Simulation summary

crystal & symmetry & experimental value & theory & volume [Å³ per atom] \\
\hline
berndtite (tin disulfide) & P-3m1 & - & DFT (LDA) & 21.7 \\
A15 AuZr3 & - & volume 20.64 Å³/atom (diffraction) & DFT (PBE) & 21.1 \\